ZnRhF6 in #148, Mo replacing Rh (Mo_Rh), 1 in 4 by r²SCAN → length of lattice vector a 4.985 Å, lattice parameter c 13.76 Å, mean dopant–neighbour distance over the 6 closest atoms 1.885 Å, relative change in volume per atom 0.952 %
AgSbF4 in P4/mmm by PET-MAD-S 1.6 (machine-learned potential) → Voigt–Reuss–Hill shear modulus 31.55 GPa, VRH Young's modulus 84.30 GPa, C11 156.5 GPa, C12 67.49 GPa, C13 54.01 GPa, C33 117.7 GPa
Ta2NiGe in P21/m by GGA-PBEsol → lowest Γ-point phonon frequency excluding acoustic modes (imaginary reported as negative) 79.42 1/cm
ordered CdSe0.8Te0.2 in #82 by HSE → calculated minimum direct energy gap 1.434 eV [experiment: CdSe0.8Te0.2 (alloy, P63mc): band gap = 1.56 eV (film, optical absorption)]
Ba2IrO3 in Immm, (010) surface, 4.0 Å film by SG4 (remark: doubtful) → WF 1.44 eV
Ba3Hf2MnO9 in #164, neutral Li at an interstitial site (Li_i), 30-atom cell by r²SCAN (remark: doubtful) → calculated widest band gap in the vicinity of the Fermi level 1.601 eV
AlB2-type zirconium diboride by mBEEF → N(E) within ~0.4 eV of EF 0.100 states/eV per atom
InGa3N2Sb2 (11-20) surface in #160, 5.7 Å film by HSE → calculated VBM–CBM gap 0.48 eV
Mg5Ag2Zn in Pbam, neutral Zn vacancy, 32-atom cell, from the pure elements by HSE (remark: doubtful: it includes the strain energy of another functional's geometry) → formation energy 0.24 eV
ordered MgSe0.5Te0.5 in #123, Sb replacing Se (Sb_Se), 6.25% Sb by r²SCAN → total spin magnetic moment of the cell 1 Bohr magnetons, largest local spin magnetic moment μ_spin 0.381 Bohr magnetons
dinickel silicide (Ni2Si) in #59, neutral Ni on the Si site (Ni_Si), 36-atom cell by GGA-PBEsol → N(E) within ~0.4 eV of EF 0.666 states/eV per atom
ZrIr2Cu in #123, neutral C at an interstitial site (C_i), 32-atom cell, from the pure elements by r²SCAN (remark: doubtful) → formation energy -0.01 eV
TiSn2S2Se4 in #8, Bi replacing Se (Bi_Se) (site 1 of 4), 1 in 12 by vdW-DF-cx (remark: doubtful: it includes the strain energy of another functional's geometry) → ΔE_sub 0.58 eV
Zr3Ti2Zn (110) surface in #123, 4.3 Å film by EV93 → WF 3.38 eV
RhBi4 (110) surface in #125, 6.6 Å film by GGA-PBEsol → calculated VBM–CBM gap 0.00 eV [experiment: bulk RhBi4 (hexagonal): band gap = 0 eV (a metal, no gap)]
Ir3Co5 in #119 by SOGGA → total magnetic moment per atom 1.02 μB/atom
Hg6SSe2Te3 in P1, P substituting for Te (site 1 of 3), 1 in 9 by MS-B86bl (remark: doubtful: it includes the strain energy of another functional's geometry) → ΔE_sub 1.09 eV
Sn7Si5 in #8 by PET-OMat-S (machine-learned potential) → Voigt–Reuss–Hill shear modulus 23.47 GPa, VRH Young's modulus 59.34 GPa, highest Gamma-point phonon wavenumber of the calculated cell 384.9 1/cm, mixing energy relative to Si and Sn in the Cmcm structure 128.9 meV per atom, VRH Poisson's ratio 0.264, Vickers hardness HV from an empirical formula 3.544 GPa
SnSi3CGe3 in #160, In replacing Sn (In_Sn), 1 in 4 by GGA-PBEsol → N(E) within ~0.4 eV of EF 0.116 states/eV per atom
Mg7In2 (11-20) surface in #162, 11.0 Å film by MACE-MPA-0 (machine-learned potential) → specific surface energy 0.58 J m-2
Ti3GaC in #221 by r²SCAN → length of lattice vector a 4.146 Å
calcium tungstate (CaWO4) in #13 by DD-RSH-CAM → calculated widest band gap in the vicinity of the Fermi level 6.489 eV, calculated ε(lowest unoccupied) − ε(highest occupied) 6.489 eV
VSn3S8 in R-3m by HSE12s → largest local spin magnetic moment μ_spin 1.815 Bohr magnetons
ScVB4 (11-20) surface in #191, 7.6 Å film by GGA-PBEsol → N(E) within ~0.2 eV of EF 0.355 states/eV per atom
K2NiF4-type dicalcium silicate (001) surface in #139, 11.6 Å film by LDA → calculated VBM–CBM gap 3.21 eV
Y3BiO7 in #2, Ge replacing Bi (Ge_Bi) (site 2 of 2), 1 in 4 by r²SCAN+D3(BJ) → total spin magnetic moment of the cell 1 Bohr magnetons, largest local spin magnetic moment μ_spin 0.221 Bohr magnetons
Ni2InSn3 in #224 by LDA → N(E) within ~0.4 eV of EF 0.359 states/eV per atom, highest Gamma-point phonon wavenumber of the calculated cell 204.7 1/cm
chalcopyrite AgAlSe2 in I-42d, In substituting for Al, 1 in 10 by r²SCAN → length of lattice vector a 6.015 Å, lattice parameter c 11.02 Å, mean dopant–neighbour distance over the 4 closest atoms 2.592 Å, relative change in volume per atom 1.284 %
ε-ditungsten carbide, Au replacing W (Au_W), 1 in 18 by vdW-DF-C09 (remark: doubtful: it includes the strain energy of another functional's geometry) → ΔE_sub 2.69 eV
SrAuP (11-20) surface in #187, 4.3 Å film by HSE → electron affinity (EA) 2.53 eV
ordered Hg0.5Zn0.5Te (100) surface in #33, 3.8 Å film by HISS → calculated minimum direct energy gap 2.476 eV
CsMnInCl6 in P312 by r²SCAN+rVV10 → total magnetic moment per atom 0.56 μB/atom